{"compound": "KLaV2O7", "space_group": "P4/mmm", "method": "PBE+U", "volume [Å³ per atom]": 13.6}
{"compound": "NiCu3Al4", "space_group": "#47", "system": "+1.2% uniaxial deformation along [100]", "method": "PBEsol", "volume [Å³ per atom]": 12.6}
{"compound": "SnGe2O6", "space_group": "#21", "method": "PBE", "volume [Å³ per atom]": 18.8}
{"compound": "MgCuO2", "space_group": "#99", "method": "LDA", "remark": "doubtful: it relaxed to a cell whose proportions differ from the given one's by over 8%", "volume [Å³ per atom]": 11.1}
{"compound": "AuGaCl4", "space_group": "C2/m", "method": "PBE+D3(BJ)", "volume [Å³ per atom]": 23.6}
{"compound": "tetragonal Nb5Ge3", "system": "-4.5% biaxial strain parallel to (110)", "method": "CHGNet 0.3.0 (machine-learned potential)", "volume [Å³ per atom]": 16.6}
{"compound": "Mg5ZnO6", "space_group": "#65", "method": "SevenNet-0 (machine-learned potential)", "volume [Å³ per atom]": 9.7}
{"compound": "HfZr3O8", "space_group": "P-42m", "method": "PET-OMat-S (machine-learned potential)", "volume [Å³ per atom]": 11.5}
{"compound": "Zn3Sb2O8", "space_group": "C2/c", "method": "PBE", "volume [Å³ per atom]": 15.9}
{"compound": "AlB2N2P", "space_group": "#8", "system": "-0.5% uniaxial deformation along [001]", "method": "PET-MAD-S 1.6+D3(BJ) (machine-learned potential)", "volume [Å³ per atom]": 13.1}
{"compound": "SiGe9", "space_group": "Imm2", "method": "GFN1-xTB (tight binding)", "volume [Å³ per atom]": 24.1}
{"compound": "B19 TiPt", "method": "PBE", "volume [Å³ per atom]": 15.7, "measured": "TiPt (Pm-3m): volume 16.26 Å³/atom (diffraction)"}
{"compound": "HfZr2TiO8", "space_group": "#35", "method": "PBE", "volume [Å³ per atom]": 12.3}
{"compound": "Ta3Ge2Si4", "space_group": "#42", "method": "r2SCAN", "volume [Å³ per atom]": 15.0}
{"compound": "LiCoMo2O8", "space_group": "#15", "method": "PBE+U", "volume [Å³ per atom]": 11.1}
{"compound": "PbWS3Se", "space_group": "#156", "system": "P = 3 GPa", "method": "rev-vdW-DF2", "volume [Å³ per atom]": 20.4}